C4H8O8V (Aea2): calculated and measured properties

Volume: calculated: r²SCAN+U+rVV10 9.45 Å³/atom | measured: 9.94 Å³/atom (293 K, diffraction)